{"compound": "Hf₂La₂O₇", "space_group": "Fd3̄m, no. 227", "system": "cell parameters taken from Lu₂Hf₂O₇", "method": "GGA-PBEsol", "theoretical min. direct gap [eV]": 4.041}
{"compound": "Mg4SiGe", "space_group": "R-3m", "method": "HLE17", "theoretical min. direct gap [eV]": 1.360}
{"compound": "BeIn₂N₄Si", "space_group": "I4̄2m, no. 121", "method": "revM11", "theoretical min. direct gap [eV]": 8.126}
{"compound": "S", "space_group": "Cmme, no. 67", "system": "at p = 0.5 GPa", "method": "r2SCAN+D3(BJ)", "theoretical min. direct gap [eV]": 1.176}
{"compound": "Al₂CuKSe₄", "space_group": "I4̄, no. 82", "method": "HSE", "theoretical min. direct gap [eV]": 2.490}
{"compound": "Mg₂P₄PbSi", "space_group": "I4̄, no. 82", "system": "cell parameters taken from Mg₂PbSiAs₄", "method": "HISS", "theoretical min. direct gap [eV]": 1.968}
{"compound": "sinoite (N₂OSi₂)", "system": "-4.5% (010) biaxial strain", "method": "B3PW91", "theoretical min. direct gap [eV]": 7.764}
{"compound": "InGaAlP3", "space_group": "C2221", "method": "evGW0@r2SCAN", "theoretical min. direct gap [eV]": 2.185}
{"compound": "Bi₂FO₄Tl", "space_group": "C2/m, no. 12", "method": "B3PW91", "theoretical min. direct gap [eV]": 3.089}
{"compound": "Cu₃KLi₂P₂", "space_group": "R3̄m, no. 166", "method": "r2SCAN+rVV10", "theoretical min. direct gap [eV]": 0.259}
{"compound": "AsLa₂O₂SbZn₂", "space_group": "P4mm, no. 99", "system": "+2.4% (001) biaxial strain", "method": "HSE", "theoretical min. direct gap [eV]": 0.731, "E_strain [meV atom⁻¹]": 10.77, "average of the two in-plane principal stresses (tension taken as positive) [GPa]": 3.405}
{"compound": "r-BN", "space_group": "R3m", "system": "-3% uniaxial strain along [11-20]", "method": "TPSSh", "theoretical min. direct gap [eV]": 5.731, "lab value": "BN (hexagonal (layered), P63/mmc): smallest direct gap 6.42 eV (film, 300 K, photocurrent excitation spectroscopy)"}
{"compound": "LaNbO₆Sr₂", "space_group": "C2/m, no. 12", "system": "cell parameters taken from Ba₂LaNbO₆", "method": "HSE", "theoretical min. direct gap [eV]": 4.673}
{"compound": "Ba₂GeTe₄", "space_group": "P2₁/m, no. 11", "method": "GGA-PBEsol", "theoretical min. direct gap [eV]": 0.370}
{"compound": "Cd2SnO4", "space_group": "Pbam", "system": "+2.4% shear strain between [001] and [010]", "method": "B1WC", "theoretical min. direct gap [eV]": 1.880}
{"compound": "AcLaS₂Se₂Tl₂", "space_group": "P2/m, no. 10", "system": "[010]–[100] shear strain: +2.25%", "method": "HSE", "theoretical min. direct gap [eV]": 2.678}